Computed values

Compound, Symmetry, System, Theory, Result, measured
InGaS2, Pmn21, -, r²SCAN+rVV10, ΔEf -0.69 eV atom⁻¹, -
cubic ordered ZrNiSn0.25Ge0.75, P-43m, -, HSE06, computed energy gap 0.75 eV, -
rhombohedral Y2KGe2Te2, R-3m, -, "a learned potential, on slabs that it relaxed and DFT didn't", "weighted surface energy ⟨γ⟩ from the Wulff construction (slabs optimised with an ML potential, not with DFT) 0.53 J/m2; Wulff area fraction of the main facet family from slabs relaxed with a machine-learning potential but not with DFT 58 %; flatness of the equilibrium crystal shape from slabs relaxed with a machine-learning potential rather than DFT 1.12; elongation of the equilibrium crystal shape from slabs relaxed with a machine-learned potential rather than DFT 1; equilibrium morphology sphericity (slabs optimised by ML potential, not by DFT) 0.90", -
cubic MnTe (manganese telluride), F-43m, -, r²SCAN+rVV10, shear modulus G 12 GPa; Young's modulus E 32 GPa, "MnTe (F-43m): Young's modulus = 34 GPa (film, nanoindentation on the)"
triclinic Ta5La4PbCs3O21, P1, -, r2SCAN, computed energy gap 3.77 eV, -
monoclinic Ta5Na2N8, P2/m, -, r2SCAN, theoretical density 10.03 g/cm3; E_hull (compound itself excluded from the hull) 62 meV atom⁻¹; cohesive energy (E_coh) 6.49 eV atom⁻¹; total DOS at the Fermi energy 0.23 per eV per atom, -
tetragonal CuNi2Si, I4/mmm, "(213) surface, non-spin-polarized", PBEsol, surface formation energy 2.03 J/m2, -
tetragonal ZnHgGeS4, I-4, -, HSE06+D3, computed energy gap 2.59 eV, -